Calculated properties

* SnSi₃O₈ (No. 5), In_Si center (site 1 of 2), 1 in 6: PBEsol unit-cell parameter a 7.433 Å, cell length b 7.384 Å, c 7.330 Å, average distance from the impurity site to the 4 nearest atoms 2.013 Å, relative change in mean atomic volume 7.304 %
* GaAl₃O₆ (No. 8): PBEsol unit-cell parameter a 11.96 Å, cell length b 2.958 Å, c 5.678 Å
* sphalerite (zinc sulfide): PBE unit-cell parameter a 5.445 Å, crystal density 4.009 g/cm3, ⟨dNN⟩ 2.358 Å, avg. distance from S to its 4 NNs 2.358 Å [observed: a = 5.409 Å (sphalerite (zinc blende)), density 4.09 g/cm³ (β, 300 K)]
* NbW₂ (No. 139): PBE unit-cell parameter a 3.215 Å, c 9.694 Å
* NaAgSc₂Te₂Se₂ (No. 123), Mg_Ag center, 1 in 4: PBE unit-cell parameter a 5.758 Å, c 5.873 Å, average distance from the impurity site to the 6 nearest atoms 2.840 Å, relative change in mean atomic volume 0.150 %
* indium sulfide (In₂S₃) (No. 9): PBEsol unit-cell parameter a 11.96 Å, cell length b 6.931 Å, c 7.349 Å, lattice angle β of the conventional cell 123.5 degrees
* FeB-type YNi: PBE unit-cell parameter a 7.171 Å, cell length b 4.117 Å, c 5.499 Å, crystal density 6.038 g/cm3, ⟨dNN⟩ 2.700 Å, closest atom–atom distance 2.514 Å [observed: a = 7.12 Å (single crystal, single-crystal rotation and Weissenberg X-ray photographs, on the paper's own axes)]
* Th₈Cd₃Cu (No. 89): r2SCAN unit-cell parameter a 7.818 Å, c 5.629 Å
* HgZn₂Te₃ (No. 156): PBEsol unit-cell parameter a 4.393 Å, c 10.80 Å, crystal density 6.571 g/cm3, ⟨dNN⟩ 2.658 Å, closest atom–atom distance 2.620 Å
* calcium iridate (CaIrO₃) (No. 63), N_O center (5-fold site), 1 in 18: r2SCAN unit-cell parameter a 3.166 Å, cell length b 9.817 Å, c 7.294 Å, average distance from the impurity site to the 2 nearest atoms 1.907 Å, relative change in mean atomic volume 0.199 %
* Sr₂FeH₆ (No. 225): PBE unit-cell parameter a 7.442 Å, crystal density 3.821 g/cm3, ⟨dNN⟩ 1.845 Å, closest atom–atom distance 1.617 Å
* Ti₄AgCu (No. 123): PBEsol unit-cell parameter a 2.902 Å, c 11.18 Å, crystal density 6.398 g/cm3, ⟨dNN⟩ 2.738 Å, closest atom–atom distance 2.669 Å
* ilmenite-type LiTaO3 (R-3), W substituting for Ta, 25% W: PBE unit-cell parameter a 5.249 Å, c 14.41 Å, average distance from the impurity site to the 6 nearest atoms 2.002 Å, relative change in mean atomic volume -0.806 %
* TlSe-type thallium indium ditelluride: PBE unit-cell parameter a 8.713 Å, c 7.315 Å, crystal density 6.870 g/cm3, ⟨dNN⟩ 3.060 Å, avg. distance from In to its 4 NNs 2.861 Å [observed: a = 8.494 Å]
* NaYAgIn (No. 99): PBE unit-cell parameter a 3.623 Å, c 7.752 Å, crystal density 5.461 g/cm3, ⟨dNN⟩ 3.158 Å, closest atom–atom distance 3.099 Å
* Sb₄Te₅Se (No. 8): PBEsol unit-cell parameter a 19.96 Å, cell length b 4.228 Å, c 7.323 Å, crystal density 6.520 g/cm3, ⟨dNN⟩ 2.958 Å, lattice angle β of the conventional cell 97.07 degrees
* HfZrTi2O8 (Pmm2), P substituting for O (site 4 of 8), 1 in 16: PBE unit-cell parameter a 3.932 Å, cell length b 3.799 Å, c 12.11 Å, average distance from the impurity site to the 3 nearest atoms 2.704 Å, relative change in mean atomic volume 15.42 %
* ScInAlN3 (P3m1): PBE unit-cell parameter a 3.147 Å, c 7.675 Å
* silver orthovanadate (Ag₃VO₄) (No. 2): r2SCAN unit-cell parameter a 4.986 Å, cell length b 5.618 Å, c 9.561 Å
* In₃GaPAs₃ (No. 25): PBEsol unit-cell parameter a 4.176 Å, cell length b 8.421 Å, c 5.923 Å
* WMoSTe₃ (No. 26): rev-vdW-DF2 unit-cell parameter a 3.437 Å, cell length b 5.943 Å, c 13.97 Å, crystal density 8.082 g/cm3, ⟨dNN⟩ 2.575 Å, mean interlayer distance 6.988 Å
* Ge3Si3N8 (P-6), Al substituting for Ge, 1 in 6: PBEsol unit-cell parameter a 7.859 Å, c 2.991 Å, average distance from the impurity site to the 4 nearest atoms 1.843 Å, relative change in mean atomic volume 0.340 %
* TiGe₃Si₂N₈ (No. 6), C_N center (site 2 of 8), 1 in 24: PBEsol unit-cell parameter a 7.950 Å, cell length b 3.031 Å, c 7.989 Å, average distance from the impurity site to the 3 nearest atoms 1.902 Å, relative change in mean atomic volume 0.862 %
* TiNbO₄ (No. 119): PBEsol unit-cell parameter a 3.902 Å, c 9.557 Å